Relaxed structures from a DFT study of Zn on C's site in C (Fd-3m); neutral

They can include metastable forms, forms that only their symmetry keeps from distorting, and reference structures, such as a clean host or a free molecule. Many lattices were held, and may come from another functional.

A supercell with the defect (63 C and 1 Zn atoms, net moment 2 μB), relaxed in r2SCAN:
64
Lattice="0 0 7.1222 0 -7.1222 0 7.1222 0 0" pbc="T T T"
C 4.009 -6.678 0.444
C 2.245 -4.882 0.436
C 0.446 -3.119 0.444
C 5.772 -1.355 0.436
Zn 0.423 -6.654 0.468
C 5.753 -4.863 0.478
C 4.006 -3.116 0.451
C 2.257 -1.366 0.454
C 3.119 -5.788 1.334
C 1.326 -4.006 1.338
C 4.871 -3.981 1.334
C 3.137 -2.247 1.332
C 6.679 -2.229 1.334
C 4.896 -0.435 1.338
C 6.527 -5.637 1.485
C 1.494 -0.603 1.463
C 2.245 -6.686 2.24
C 3.999 -4.894 2.228
C 2.227 -3.124 2.224
C 5.784 -3.109 2.228
C 0.454 -1.355 2.24
C 4.014 -1.337 2.224
C 5.753 -6.644 2.259
C 0.412 -4.863 2.259
C 1.326 -5.784 3.116
C 4.871 -5.788 3.141
C 3.112 -4.008 3.114
C 6.678 -3.981 3.141
C 1.337 -2.244 3.133
C 4.898 -2.222 3.114
C 3.134 -0.447 3.133
C 6.675 -0.435 3.116
C 0.446 -6.678 4.003
C 4.006 -6.671 4.007
C 2.227 -4.898 3.999
C 5.784 -4.894 4.013
C 0.439 -3.116 4.007
C 4.007 -3.117 4.005
C 2.229 -1.338 4.008
C 5.789 -1.336 3.999
C 3.137 -5.79 4.875
C 6.679 -5.788 4.894
C 1.337 -3.989 4.878
C 4.898 -4.008 4.9
C 3.115 -2.225 4.897
C 6.68 -2.247 4.875
C 1.335 -0.445 4.889
C 4.879 -0.447 4.878
C 2.257 -6.669 5.756
C 5.772 -6.686 5.767
C 0.454 -4.882 5.767
C 4.014 -4.898 5.786
C 2.229 -3.114 5.784
C 5.789 -3.124 5.786
C 0.437 -1.366 5.756
C 4.005 -1.338 5.784
C 1.494 -5.66 6.519
C 6.55 -0.603 6.519
C 4.896 -5.784 6.687
C 3.134 -3.989 6.676
C 6.675 -4.006 6.687
C 1.335 -2.233 6.677
C 4.879 -2.244 6.676
C 3.123 -0.445 6.677

A supercell with the defect (215 C and 1 Zn atoms, net moment 2 μB), relaxed in r2SCAN:
216
Lattice="0 0 10.6834 0 -10.6834 0 10.6834 0 0" pbc="T T T"
C 4.012 -10.24 0.443
C 7.565 -10.236 0.447
C 5.787 -8.456 0.446
C 2.248 -8.439 0.434
C 0.443 -6.674 0.447
C 4.017 -6.667 0.445
C 2.228 -4.899 0.444
C 5.786 -4.896 0.446
C 9.346 -4.896 0.446
C 0.447 -3.122 0.443
C 4.023 -3.133 0.445
C 7.557 -3.127 0.445
C 9.33 -1.358 0.434
C 5.789 -1.337 0.444
Zn 0.419 -10.212 0.471
C 9.305 -8.415 0.479
C 7.548 -6.658 0.451
C 2.263 -1.373 0.454
C 3.124 -9.351 1.332
C 6.673 -9.344 1.339
C 1.325 -7.563 1.339
C 4.897 -7.565 1.336
C 8.421 -7.53 1.338
C 3.117 -5.786 1.336
C 6.667 -5.777 1.336
C 10.234 -5.783 1.339
C 1.337 -4.011 1.337
C 4.903 -4.013 1.335
C 8.455 -4.007 1.336
C 3.15 -2.26 1.335
C 6.676 -2.227 1.336
C 10.241 -2.233 1.332
C 4.901 -0.447 1.337
C 8.453 -0.435 1.339
C 10.084 -9.194 1.49
C 1.498 -0.607 1.463
C 2.248 -10.249 2.244
C 5.787 -10.238 2.228
C 4.006 -8.458 2.225
C 7.551 -8.448 2.235
C 2.223 -6.677 2.225
C 5.783 -6.673 2.229
C 9.338 -6.661 2.235
C 0.445 -4.896 2.228
C 4.008 -4.899 2.227
C 7.564 -4.892 2.229
C 2.233 -3.128 2.229
C 5.789 -3.118 2.227
C 9.348 -3.116 2.225
C 0.456 -1.358 2.244
C 4.018 -1.342 2.229
C 7.567 -1.333 2.225
C 9.305 -10.204 2.269
C 0.411 -8.415 2.269
C 1.325 -9.345 3.121
C 4.897 -9.347 3.119
C 3.113 -7.568 3.115
C 6.669 -7.562 3.121
C 1.334 -5.784 3.12
C 4.894 -5.787 3.117
C 8.452 -5.778 3.121
C 3.119 -4.012 3.119
C 6.677 -4.004 3.117
C 10.237 -4.007 3.119
C 1.34 -2.251 3.139
C 4.902 -2.229 3.119
C 8.459 -2.222 3.115
C 3.141 -0.45 3.139
C 6.674 -0.443 3.12
C 10.235 -0.435 3.121
C 8.421 -9.345 3.153
C 10.236 -7.53 3.153
C 0.443 -10.236 4.009
C 4.017 -10.239 4.016
C 7.548 -10.233 4.025
C 2.223 -8.458 4.006
C 5.783 -8.455 4.01
C 9.338 -8.448 4.022
C 0.44 -6.658 4.025
C 4.004 -6.677 4.006
C 7.564 -6.673 4.01
C 2.227 -4.898 4.008
C 5.786 -4.896 4.007
C 9.345 -4.892 4.01
C 0.446 -3.126 4.016
C 4.008 -3.118 4.007
C 7.568 -3.114 4.006
C 2.23 -1.34 4.014
C 5.789 -1.337 4.008
C 9.348 -1.333 4.006
C 3.117 -9.347 4.897
C 6.667 -9.347 4.906
C 10.234 -9.344 4.901
C 1.334 -7.563 4.899
C 4.894 -7.566 4.897
C 8.452 -7.562 4.905
C 3.116 -5.787 4.896
C 6.675 -5.785 4.898
C 10.237 -5.777 4.906
C 1.336 -4.011 4.901
C 4.897 -4.007 4.897
C 8.456 -4.004 4.897
C 3.12 -2.23 4.9
C 6.678 -2.226 4.896
C 10.237 -2.227 4.897
C 1.336 -0.446 4.898
C 4.902 -0.446 4.901
C 8.453 -0.443 4.899
C 2.228 -10.239 5.785
C 5.786 -10.237 5.788
C 9.346 -10.238 5.787
C 0.445 -8.456 5.787
C 4.008 -8.456 5.784
C 7.564 -8.455 5.791
C 2.227 -6.676 5.785
C 5.786 -6.676 5.787
C 9.345 -6.673 5.791
C 0.444 -4.896 5.788
C 4.007 -4.897 5.786
C 7.566 -4.896 5.787
C 2.228 -3.119 5.786
C 5.787 -3.117 5.786
C 9.347 -3.118 5.784
C 0.446 -1.337 5.785
C 4.009 -1.338 5.786
C 7.566 -1.337 5.785
C 1.337 -9.347 6.672
C 4.903 -9.348 6.671
C 8.455 -9.347 6.676
C 3.12 -7.564 6.671
C 6.677 -7.566 6.679
C 10.237 -7.565 6.676
C 1.336 -5.782 6.672
C 4.897 -5.786 6.676
C 8.456 -5.787 6.679
C 3.118 -4.007 6.676
C 6.677 -4.007 6.676
C 10.238 -4.013 6.671
C 1.337 -2.23 6.672
C 4.897 -2.227 6.676
C 8.455 -2.229 6.671
C 3.12 -0.446 6.672
C 6.672 -0.446 6.672
C 10.237 -0.447 6.672
C 0.447 -10.24 7.561
C 4.023 -10.238 7.551
C 7.557 -10.239 7.557
C 2.233 -8.455 7.555
C 5.789 -8.456 7.566
C 9.348 -8.458 7.567
C 0.446 -6.667 7.557
C 4.008 -6.677 7.565
C 7.568 -6.677 7.569
C 2.228 -4.897 7.564
C 5.787 -4.897 7.567
C 9.347 -4.899 7.566
C 0.445 -3.133 7.551
C 4.008 -3.117 7.566
C 7.567 -3.118 7.565
C 2.228 -1.338 7.562
C 5.787 -1.338 7.564
C 9.345 -1.342 7.555
C 10.241 -9.351 8.45
C 3.151 -9.348 8.423
C 1.34 -7.544 8.432
C 10.239 -2.26 8.423
C 1.338 -0.448 8.444
C 8.434 -0.45 8.432
C 6.676 -9.347 8.456
C 4.902 -7.564 8.454
C 8.459 -7.568 8.461
C 3.12 -5.784 8.454
C 6.678 -5.787 8.458
C 10.237 -5.786 8.456
C 1.337 -4.011 8.453
C 4.897 -4.007 8.456
C 8.455 -4.012 8.454
C 3.117 -2.227 8.456
C 6.674 -2.23 8.454
C 4.902 -0.446 8.453
C 2.263 -10.229 9.31
C 5.789 -10.239 9.346
C 9.33 -10.249 9.326
C 4.018 -8.455 9.341
C 0.456 -8.439 9.326
C 2.23 -6.669 9.343
C 5.789 -6.676 9.347
C 0.446 -4.899 9.346
C 4.009 -4.897 9.345
C 7.566 -4.898 9.347
C 2.228 -3.121 9.345
C 5.787 -3.119 9.345
C 9.345 -3.128 9.341
C 0.436 -1.373 9.31
C 4.012 -1.338 9.345
C 7.559 -1.34 9.343
C 7.567 -8.458 9.351
C 9.348 -6.677 9.351
C 1.498 -9.221 10.076
C 10.111 -0.608 10.076
C 4.901 -9.347 10.236
C 8.453 -9.345 10.248
C 6.674 -7.563 10.24
C 10.235 -7.563 10.248
C 3.141 -7.544 10.234
C 1.336 -5.786 10.238
C 4.902 -5.782 10.237
C 8.453 -5.784 10.24
C 3.12 -4.011 10.237
C 6.673 -4.011 10.237
C 10.237 -4.011 10.236
C 8.434 -2.251 10.234
C 1.338 -2.24 10.236
C 4.902 -2.23 10.237
C 3.13 -0.448 10.236
C 6.676 -0.446 10.238

A supercell with the defect (63 C and 1 Zn atoms, net moment 2 μB), relaxed in HSE06:
64
Lattice="0 0 7.0868 0 -7.0868 0 7.0868 0 0" pbc="T T T"
C 3.989 -6.645 0.442
C 2.235 -4.857 0.435
C 0.444 -3.103 0.442
C 3.986 -3.1 0.448
C 2.247 -1.361 0.449
C 5.743 -1.349 0.435
Zn 0.418 -6.619 0.468
C 5.723 -4.837 0.474
C 3.103 -5.759 1.328
C 1.319 -3.986 1.332
C 4.846 -3.96 1.328
C 3.121 -2.236 1.326
C 6.645 -2.217 1.328
C 4.872 -0.433 1.332
C 6.49 -5.604 1.483
C 1.49 -0.604 1.459
C 2.235 -6.651 2.23
C 3.979 -4.869 2.217
C 2.216 -3.108 2.213
C 5.755 -3.094 2.217
C 0.451 -1.349 2.23
C 3.993 -1.33 2.213
C 5.723 -6.613 2.25
C 0.412 -4.837 2.25
C 1.319 -5.755 3.101
C 4.846 -5.759 3.126
C 3.096 -3.987 3.099
C 6.644 -3.96 3.126
C 1.33 -2.233 3.118
C 4.873 -2.211 3.099
C 3.118 -0.444 3.118
C 6.641 -0.433 3.101
C 0.444 -6.645 3.983
C 3.986 -6.638 3.987
C 2.216 -4.874 3.979
C 5.755 -4.869 3.993
C 0.437 -3.1 3.987
C 3.987 -3.101 3.985
C 2.218 -1.332 3.987
C 5.76 -1.33 3.979
C 3.121 -5.761 4.851
C 6.645 -5.759 4.869
C 1.33 -3.969 4.854
C 4.873 -3.987 4.876
C 3.1 -2.214 4.873
C 6.646 -2.236 4.851
C 1.328 -0.443 4.865
C 4.855 -0.444 4.854
C 5.743 -6.651 5.738
C 2.247 -6.637 5.726
C 0.451 -4.857 5.738
C 0.437 -1.361 5.726
C 3.993 -4.874 5.757
C 2.218 -3.099 5.755
C 5.76 -3.108 5.757
C 3.985 -1.332 5.755
C 1.49 -5.627 6.482
C 6.513 -0.604 6.482
C 3.118 -3.969 6.643
C 1.328 -2.222 6.644
C 4.855 -2.233 6.643
C 3.108 -0.443 6.644
C 4.872 -5.755 6.654
C 6.641 -3.986 6.654

A supercell with the defect (63 C and 1 Zn atoms, net moment 2 μB), relaxed in PBEsol:
64
Lattice="0 0 7.1099 0 -7.1099 0 7.1099 0 0" pbc="T T T"
C 4.002 -6.667 0.443
C 2.241 -4.873 0.437
C 0.446 -3.113 0.443
C 5.761 -1.353 0.437
Zn 0.422 -6.643 0.467
C 5.743 -4.854 0.475
C 3.999 -3.11 0.451
C 2.252 -1.364 0.452
C 3.113 -5.778 1.332
C 1.324 -3.999 1.336
C 4.863 -3.974 1.333
C 3.131 -2.243 1.331
C 6.667 -2.225 1.332
C 4.888 -0.435 1.336
C 6.514 -5.625 1.485
C 1.492 -0.603 1.462
C 2.241 -6.673 2.237
C 3.993 -4.886 2.224
C 2.223 -3.117 2.22
C 5.774 -3.104 2.224
C 0.452 -1.353 2.237
C 4.006 -1.334 2.22
C 5.743 -6.635 2.256
C 0.414 -4.854 2.256
C 1.324 -5.774 3.111
C 4.863 -5.777 3.136
C 3.107 -4.001 3.109
C 6.666 -3.974 3.136
C 1.335 -2.24 3.128
C 4.889 -2.218 3.109
C 3.129 -0.446 3.128
C 6.663 -0.435 3.111
C 0.446 -6.667 3.997
C 3.999 -6.659 4
C 2.223 -4.89 3.992
C 5.774 -4.886 4.006
C 0.438 -3.11 4
C 4 -3.111 3.999
C 2.225 -1.336 4.001
C 5.779 -1.334 3.992
C 3.131 -5.779 4.867
C 6.667 -5.778 4.885
C 1.335 -3.981 4.87
C 4.889 -4.001 4.892
C 3.11 -2.221 4.889
C 6.668 -2.243 4.867
C 1.332 -0.444 4.881
C 4.87 -0.446 4.87
C 2.252 -6.658 5.746
C 0.437 -1.364 5.746
C 5.761 -6.673 5.757
C 0.452 -4.873 5.757
C 4.006 -4.89 5.776
C 2.225 -3.109 5.774
C 5.779 -3.117 5.776
C 3.998 -1.336 5.774
C 1.492 -5.648 6.507
C 6.537 -0.603 6.507
C 4.888 -5.774 6.675
C 3.129 -3.981 6.664
C 6.663 -3.999 6.675
C 1.332 -2.229 6.666
C 4.87 -2.24 6.664
C 3.118 -0.444 6.666
